Simulation summary

monoclinic Ag2CO3, +1.5% uniaxial strain along [100], other dimensions held; DFT-PBEsol; calculated VBM–CBM gap: 0.47 eV [experimental value: Ag2CO3 (P21/m): optical gap = 2.36 eV (from a Tauc plot for an indirect gap, at an unstated temperature, by diffuse reflectance, on a powder)]